DFT results

rSCAN gives CdTiN2 (Pna21, No. 33) (remark: doubtful: it includes the strain energy of another functional's geometry) a ΔH_f of -0.9 eV/atom. MS-B86bl predicts that NiSiS (Pca21, No. 29) has a hole eff. mass (directional harmonic avg.) of 0.389 m₀. TPSSh predicts that Cd5Hg3S8 (P3m1) (P3m1 order with 12% unlike pairs) has a calculated E_g^dir of 0.953 eV and a median optical transition energy of 5.675 eV. Experiment gives UAsSe (P4/nmm) a saturation moment per atom of 0.43 μB (4.2 K, spontaneous moment from easy-axis magnetisation). MVS predicts that UAsSe (P4/nmm, No. 129) has a net spin moment of 0.9 Bohr magnetons per atom. DFT (PBEsol) gives AlBN2 (P-4m2, No. 115) (+3% biaxial strain in the (110) plane) (remark: without LO-TO splitting) a highest phonon wavenumber at q = 0 (without LO–TO splitting) of 1036 cm⁻¹. PBEsol+DMFT predicts that MoFe4Au (F-43m, No. 216) (-1% biaxial strain in the (001) plane) has a largest local d moment surviving at long times in the paramagnet of 1.118 μ_B, an instantaneous d-shell moment (maximum over sites) of 2.053 μ_B and a m*/m_band of 2.639. DFT (PBEsol) gives Ta3MnFe2 (P4/mmm, No. 123) a wavenumber of the lowest-lying optical phonon at the Brillouin zone centre (negative if imaginary) of 76.46 cm⁻¹. PET-OMat-S (machine-learned potential) gives Ti4TaCrGe4 (P3m1, No. 156) (remark: without LO-TO splitting) a highest phonon wavenumber at q = 0 (without LO–TO splitting) of 309 cm⁻¹. SG4 predicts that InGeP (P3m1) (+1.5% biaxial strain in the (0001) plane) has an E(ε) − E(0) of 4.331 meV/atom and an average in-plane stress (tensile positive) of 1.950 GPa. Experimentally, TiSi (Pnma) has a formation enthalpy of -39.2 kcal/mol (298 K). DFT-LDA gives TiSi (titanium monosilicide) (Cmmm, No. 65) a ΔH_f of -0.6 eV/atom. M06-HF predicts that Sr4HgPb2 (R-3m, No. 166) has a calculated electronic band gap of 4.2 eV. HSE06 hybrid DFT gives Fe2AsI (R3m) (at 6 GPa) (remark: doubtful) a calculated electronic band gap of 0.0 eV. mTASK gives Nb6CoPt (Pm-3, No. 200) a net spin moment of 0.1 Bohr magnetons per atom. In experiments on SiO2 (P3221), the volume is 12.56 Å³/atom (298 K, diffraction). DFT-LDA predicts that α-quartz silica (P3221, No. 154) has a cell volume per atom of 12 Å^3/atom. DFT (PBEsol) gives CoPt4Cu3 (P3m1, No. 156) a density of electronic states g(E) within roughly 0.2 eV on either side of the Fermi level of 0.681 states/eV per atom, a spin polarization near E_F of -36.93 % and a maximum site-projected spin moment of 1.936 μ_B. PET-OMAD-S (machine-learned potential) predicts that K4AuI2Cl (P2/m, No. 10) has a total energy with respect to the P-1-ordered phase of -6.550 meV/atom.